orthorhombic Ba₂BiTaO₆ in Amm2 (started as Amm2) was studied in HSE06@PBE, where its theoretical E_g (direct) equals 1.417 eV. Experiment gives Ba2BiTaO6 (R-3) a band gap of 3.2 eV (film, 40 nm, optical absorption).

Within AM05, TaSiC2 in P3m1 (+1% biaxial strain in the (0001) plane) is found to have an E(ε) − E(0) of 3.014 meV per atom and an average in-plane stress (tensile positive) of 4.054 GPa.